Relaxed structures from a DFT study of H on Se's site in ZnSe (F-43m)

They can include metastable forms and reference structures, such as a clean host or a free molecule. Learned potentials proposed many of the starting structures, and made any amorphous part.

A periodic cell (HSe26Zn27, charge -2, atomic moments summing to 0.5 μB), relaxed in r2SCAN with forces of up to 0.18 eV/Å left:
54
Lattice="-8.4998 0 8.4998 0 8.4998 8.4998 -8.4998 8.4998 0" pbc="T T T"
Zn -8.091 8.546 0.454
Zn -6.54 8.757 2.49
Zn -5.658 2.829 2.836
Zn -11.303 8.491 2.899
Se -4.217 4.242 4.234
Se -7.166 7.064 4.249
Se -9.868 9.941 4.222
Zn -5.607 5.77 5.568
Zn -8.502 2.794 5.743
Zn -11.341 5.638 5.724
Zn -14.192 8.488 5.749
Zn -8.568 8.486 5.673
Zn -11.338 11.282 5.665
Se -7.083 4.397 6.947
Se -4.205 7.106 7.074
Se -7.085 9.89 7.083
Se -9.91 12.722 7.074
Se -9.973 7.09 7.155
Se -12.854 9.981 7.191
Zn -11.189 2.804 8.544
Zn -5.801 3.062 8.529
Zn -8.532 5.63 8.527
Zn -14.106 5.658 8.511
Zn -5.651 8.501 8.503
Zn -8.5 11.314 8.506
Zn -11.3 14.185 8.497
Zn -11.446 8.485 8.577
H -7.082 2.805 9.47
Se -7.061 7.061 9.926
Se -9.933 9.898 9.935
Se -4.224 9.893 9.939
Se -7.096 12.729 9.934
Se -12.706 12.766 9.935
Se -9.775 4.146 10.015
Se -12.857 7.114 9.997
Se -9.935 15.541 9.965
Zn -16.291 10.954 11.016
Zn -11.302 5.667 11.252
Zn -8.494 8.485 11.34
Zn -11.412 11.254 11.408
Zn -8.566 14.109 11.39
Zn -14.138 14.162 11.378
Se -12.836 9.79 12.698
Se -15.534 12.685 12.725
Se -9.903 7.066 12.754
Se -7.07 9.899 12.771
Se -9.96 12.666 12.807
Se -12.746 15.586 12.818
Zn -14.09 11.289 14.133
Zn -16.961 14.132 14.128
Zn -11.268 8.623 14.18
Se -12.701 12.663 15.639
Se -15.575 15.511 15.604
Se -9.732 9.811 15.742

A periodic cell (HSe26Zn27, atomic moments summing to 0.5 μB), relaxed in r2SCAN:
54
Lattice="-8.4998 0 8.4998 0 8.4998 8.4998 -8.4998 8.4998 0" pbc="T T T"
Zn -5.667 2.857 2.83
Zn -0.232 3.084 3.052
Se -7.093 7.091 4.214
Se -4.242 4.262 4.254
Se -9.917 9.888 4.255
Zn -5.672 5.721 5.632
Zn -2.83 2.848 5.668
Zn -8.464 8.48 5.675
Se -7.12 4.266 7.055
Se -9.928 7.081 7.071
Se -4.237 7.087 7.072
Se -12.743 9.888 7.078
Se -7.085 9.918 7.087
Se -9.916 12.765 7.081
Zn -5.456 3.076 8.264
Zn -8.493 5.711 8.501
Zn -2.79 5.732 8.51
Zn -11.324 8.482 8.532
Zn -5.65 8.511 8.483
Zn -8.495 11.357 8.501
Zn -16.721 8.686 8.762
Se -9.937 4.267 9.878
Se -12.784 7.094 9.906
Se -7.082 7.105 9.914
Se -9.91 9.917 9.91
Se -4.253 9.919 9.92
Se -12.733 12.758 9.938
Se -7.079 12.759 9.916
Se -9.855 15.617 9.917
H -15.536 9.19 9.962
Zn -14.397 8.606 11.106
Zn -11.363 5.723 11.325
Zn -5.675 5.706 11.32
Zn -8.512 8.512 11.346
Zn -2.838 8.482 11.293
Zn -11.361 11.275 11.365
Zn -8.529 14.153 11.355
Se -12.835 9.841 12.663
Se -7.076 9.917 12.745
Se -9.922 7.087 12.761
Se -9.931 12.7 12.758
Se -15.554 12.763 12.766
Se -12.74 15.58 12.752
Zn -14.131 11.277 14.137
Zn -8.487 5.732 14.208
Zn -5.699 8.48 14.156
Zn -11.334 8.578 14.163
Zn -8.542 11.274 14.187
Zn -11.335 14.14 14.16
Se -12.735 12.699 15.567
Se -15.573 15.613 15.636
Se -9.831 9.839 15.663
Zn -11.306 11.274 16.956
Zn -14.137 14.152 16.967
